Simulation summary

| Compound | Space group | Case | Functional | Remark | Result | measured |
|---|---|---|---|---|---|---|
| NiAuIn2 | P2/m | -1.5% biaxial strain in the (100) plane | PET-OMat-S (machine-learned potential) | - | total energy per atom referenced to zero strain 2.694 meV atom⁻¹; mean biaxial stress (tension positive) -1.432 GPa | - |
| Ag2GaAlO4 | P-3m1 | - | DFT-PBEsol | - | lowest zone-centre optic mode frequency (negative when imaginary) 40.92 cm⁻¹ | - |
| AgCuIn2 | P3m1 | - | MACE-MPA-0 (machine-learned potential) | - | B_0 57 GPa | - |
| ordered In0.2Ga0.8As | R3m | - | DFT-HSE06 | - | calculated smallest direct gap 0.863 eV | In0.2Ga0.8As (alloy, F-43m): band gap = 1.13 eV (film, 300 K, direct, epitaxial single crystal on (100) GaAs, n = 1e17 to 1e18 cm-3, electroreflectance) |
| MoAl2 | I4/mmm | - | WC | - | cell volume per atom 15.2 Å^3/atom | - |
| Mo3SSe3Te2 | - | 2D sheet, -0.5% biaxial strain in its plane | DFT-PBEsol | doubtful | EA 3.82 eV | - |
| Hf3ZrSi4S4 | I4mm | -0.8% biaxial strain in the (100) plane | CHGNet 0.3.0+D3(BJ) (machine-learned potential) | - | cell volume per atom 16.3 Å^3/atom | - |
| GeTe | - | 2D sheet | DFT-PBE | - | lowest zone-centre optic mode frequency (negative when imaginary) 57.80 cm⁻¹ | - |
| ScNbO4 | P-4m2 | - | DFT-PBE | doubtful | conduction-band effective mass 0.62 m_e | - |
| La2V2O7 | Fd-3m | - | PET-OMat-S (machine-learned potential) | - | longitudinal acoustic velocity (polycrystalline average) 6.693 km s⁻¹; transverse sound velocity v_t of the polycrystalline aggregate 3.405 km s⁻¹; θ_D^el 483.9 K | - |
| TaIrO4 | P21/c | - | MACE-MPA-0 (machine-learned potential) | - | Voigt–Reuss–Hill shear modulus 91.30 GPa; VRH-averaged elastic modulus E 245.4 GPa; ν (Hill average) 0.344; longitudinal acoustic velocity (polycrystalline average) 5.803 km s⁻¹; transverse sound velocity v_t of the polycrystalline aggregate 2.829 km s⁻¹; θ_D^el 430.7 K | - |
| ordered In0.5Ga0.5P | R3m | on the lattice of InGaAs2 | PBE+D3(BJ) | without LO-TO splitting | maximum zone-center phonon frequency (no LO-TO splitting) 299 cm⁻¹ | unstrained In0.5Ga0.5P (alloy, F-43m): highest zone-centre phonon = 372 cm⁻¹ (infrared transmission) |